Ge3 O8 Ti1 (#71)
functional: GGA-PBE
ρ_calc: 5.441 g/cc
average nearest-neighbor distance: 1.910 Å
lattice parameter a: 5.863 Å
lattice parameter b: 6.386 Å
length of lattice vector c: 6.419 Å
average nearest-neighbor distance at the 6-coordinate Ge site: 1.925 Å

Cd3 S1 Te2 (#8), at 1 GPa
functional: Stillinger-Weber (force field)
cell volume per atom: 30.1 Å3/atom

cubic perovskite lead metastannate
functional: GGA-PBE
lattice parameter a: 4.130 Å
ρ_calc: 8.811 g/cc
average nearest-neighbor distance: 2.236 Å
measured: PbSnO3 (phase not stated): density = 8.1 g/cm³

wurtzite GaP (P63mc)
functional: GW (G0W0 from LDA)
calculated E_gap: 1.95 eV
measured: GaP (P63mc): band gap = 2.19 eV (nanostructure, film, 10 K, photoluminescence excitation)

AuCuSn2 (P-3m1), -2.4% biaxial strain in the (10-10) plane
functional: PET-MAD-S 1.6 (machine-learned potential)
cell volume per atom: 20.3 Å3/atom

AgCuCd (Imma)
functional: MACE-MPA-0 (machine-learned potential)
remark: without LO-TO splitting
highest phonon wavenumber at q = 0 (without LO–TO splitting): 244 cm^-1

rhombohedral barium titanate, [0001] axis strained uniaxially by +1.5%
functional: GGA-PBEsol
strain energy: 1.852 meV atom⁻¹
uniaxial normal stress (compression negative): 3.384 GPa

Co2Pt2SiGe (P-6m2)
functional: r²SCAN
total magnetic moment per atom: 0.50 μ_B/atom

Al2 Si2 Y1 (#164), [1-100] axis strained uniaxially by +2.4%
functional: PET-OMat-S (machine-learned potential)
cell volume per atom: 20.4 Å3/atom
measured: unstrained Al2 Si2 Y1 (P-3m1): volume = 20.06 Å³/atom (diffraction)

Mo1 Nb1 Se8 W2 (#25)
functional: r²SCAN+rVV10
E_f: -0.73 eV per atom

Al2 Lu1 O6 Y1 (#44)
functional: PBE+U
calculated E_gap: 4.51 eV

LaNi2Si3 (P6/mmm), +2.4% biaxial strain in the (0001) plane
functional: GGA-PBEsol
cell volume per atom: 15.3 Å3/atom

PbSb2O6-type strontium metaantimonate (#162), -3.6% biaxial strain parallel to (0001)
functional: GGA-PBE
cell volume per atom: 14.5 Å3/atom
measured: unstrained SrSb2O6 (P-31m): volume = 14.35 Å³/atom (294 K, diffraction)

Cs2Ni3P2Cl2 (Fmm2), at 2 GPa
functional: TASK
calculated E_gap: 1.76 eV

Al2 Ga1 N1 P2 (#44)
functional: GGA-PBEsol
remark: doubtful
direction-averaged optical dielectric constant: 9.471

Al1 In1 Sb2 (#8), -1% biaxial strain parallel to (100)
functional: PBEsol+SOC
DOS near E_F (about ±0.2 eV): 0.433 states/eV per atom

silver plumbite (#15)
functional: SevenNet-l3i5 (machine-learned potential)
cell volume per atom: 18.7 Å3/atom
measured: volume = 17.34 Å³/atom (diffraction)

Fe1 S1 Te1 Ti6 (#174), using the Zr6FeTeS cell parameters
functional: LAK
DOS near E_F (about ±0.2 eV): 1.176 states/eV per atom

ZnI2 (P42/nmc)
functional: r²SCAN+D3(BJ)
incompressibility: 16 GPa

Al1 Cu2 Ga1 S4 (#82), +2.25% (001) biaxial strain, out-of-plane dimension fixed
functional: mBJ
calculated direct gap E_g,dir: 1.477 eV

molybdenum
functional: SCAN
cell volume per atom: 15.5 Å3/atom
measured: volume = 15.57 Å³/atom (diffraction)

Mo2S3Se (Imm2), +3% biaxial strain in the (001) plane
functional: GFN1-xTB (tight binding)
remark: doubtful: it relaxed to a cell whose proportions differ from the given one's by over 8%
calculated E_gap: 0.61 eV
measured: Mo2S3Se (alloy, P63/mmc): optical gap = 1.79 eV (1 layer, photoluminescence)

ceria (CeO2) (Fm-3m)
functional: GGA-PBE
lattice parameter a: 5.464 Å
ρ_calc: 7.009 g/cc
average nearest-neighbor distance: 2.366 Å
distance from oxygen to the closest atom in its first coordination shell: 2.366 Å
longest center-to-vertex distance in the O coordination polyhedron: 2.366 Å
measured: a = 5.411 Å (fluorite, powder, after six TPR/OSC redox cycles, XRD), density = 7.13 g/cm³ (298 K)

O2 Sn1 Zn1 (#129)
functional: rev-vdW-DF2
E_f: -1.30 eV per atom

tetragonal tungsten disilicide, -2.25% biaxial strain parallel to (100)
functional: GGA-PBE
length of lattice vector c: 7.700 Å
ρ_calc: 10.02 g/cc
average nearest-neighbor distance: 2.561 Å
distance from tungsten to the closest atom in its first coordination shell: 2.572 Å
longest center-to-vertex distance in the W coordination polyhedron: 2.608 Å
strain perpendicular to the (100) plane: 1.245 %
measured: unstrained WSi2 (tetragonal, I4/mmm): c = 7.829 Å, density = 9.87 g/cm³ (theoretical density)

cubic potassium hexabromostannate (#225), +1.6% biaxial strain parallel to (001)
functional: PBE0@PBE
calculated direct gap E_g,dir: 2.987 eV

rock-salt lead sulfide, [001] axis strained uniaxially by -0.75%
functional: LDA
lowest optical phonon frequency at Γ (imaginary shown as negative): 78.55 cm^-1

Ga1 Mg4 Sb1 (#166)
functional: GGA-PBEsol
E_f: -0.22 eV per atom

Ga1 In3 Sb4 (#8), -1.5% (001) biaxial strain, out-of-plane dimension fixed
functional: GGA-PBE
strain energy: 4.584 meV atom⁻¹
mean in-plane stress (negative in compression): -1.436 GPa

Ge1 Si1 (#166), +2% axial strain along [11-20] at fixed cross-section
functional: HSE03
calculated E_gap: 0.76 eV
measured: Si0.5Ge0.5 (alloy, amorphous): optical gap = 1.43 eV (film, hydrogenated a-Si,Ge:H, about 50 at.% Ge, magnetron sputtered, Tauc plot)

La1 O12 Sb5 (#166), -1.2% biaxial strain parallel to (0001)
functional: GGA-PBEsol
remark: doubtful
direction-averaged hole mass m_h (harmonic mean): 1.553 mₑ

Fe6 Ge6 Zr1 (#191), ferromagnetic (0001) planes stacked antiferromagnetically
functional: GGA-PBEsol
calculated E_gap: 0.00 eV